Task: estimate the SevenNet-0 (machine-learned potential) result for YIn2ScO6 in P1.
Answer: lowest optical phonon at the zone centre (negative if imaginary) 90.67 cm⁻¹

Q: What does HSE06 give for CoW in #51 ((001) biaxial strain, ε = -0.75%)?
A: The calculated band gap is 0.00 eV.

Task: estimate the LDA result for TiMoC2 in R3m (remark: doubtful: it includes the strain energy of another functional's geometry).
Answer: energy of formation -0.58 eV per atom

Q: What does r2SCAN+SOC give for CuLa₂Ba in #99?
A: The density of states within about 0.2 eV of the Fermi level is 1.266 states/eV per atom and the mean Fermi velocity is 2.890 10⁵ m/s.

Task: estimate the MACE-MPA-0+D3(BJ) (machine-learned potential) result for MgSrC₂O₆ in #148.
Answer: volume 11.6 Å³ per atom

Q: What does TASK give for TeSe2 in P41212?
A: The calculated band gap is 1.05 eV.

Q: What does HSE12 give for CuMnAs in P4/nmm (-3% biaxial strain in the (001) plane, other dimensions held) (remark: not the ground state; doubtful: it relaxed to a cell whose proportions differ from the given one's by over 8%)?
A: The net moment is 1.62 μB per atom.

Task: estimate the PBEsol result for Zr₃C₂ in #164.
Answer: elastic constant C33 238.6 GPa, elastic constant C44 30.93 GPa, Poisson's ratio (Hill average) 0.313, longitudinal speed of sound in a polycrystal 6.033 km/s, transverse speed of sound in a polycrystal 3.150 km/s and elastic Debye temperature 422.8 K

Task: estimate the PBEsol result for Zn₃Cd₂Se₂Te₃ in #160.
Answer: volume 28.0 Å³ per atom

Q: What does r2SCAN give for Ge₅SSe₂Te₂ in #160?
A: The lattice constant a is 4.003 Å, the lattice constant c is 53.70 Å, the density is 5.402 g/cm³ and the mean distance to the nearest neighbour is 2.682 Å.

Task: estimate the HSE06+D3(BJ) result for TiZrHfSe₄S₂ in #8.
Answer: calculated band gap 0.53 eV

Task: estimate the r2SCAN+rVV10 result for α-FeBiO₃ ((101̄0) biaxial strain, ε = -1%).
Answer: calculated band gap 1.84 eV

Q: What does PET-OMAD-S (machine-learned potential) give for Ti3Ge in Pm-3n?
A: The volume is 15.4 Å³ per atom.

Task: estimate the PBEsol result for Al₂O₃ in #36 ((001) biaxial strain, ε = +3%) (remark: without LO-TO splitting).
Answer: top optical phonon 987 cm⁻¹
Experimentally, unstrained Al2O3 (corundum, R-3c) has a highest zone-centre phonon of 751 cm⁻¹ (ceramic, Raman backscattering).

Task: estimate the MACE-MPA-0 (machine-learned potential) result for PtPdSr₂P₂ in #7.
Answer: bulk modulus 78 GPa

Q: What does r2SCAN give for GaPd₂Ba in #166 (remark: doubtful: two programs disagree under PBEsol)?
A: The lattice constant c is 16.77 Å.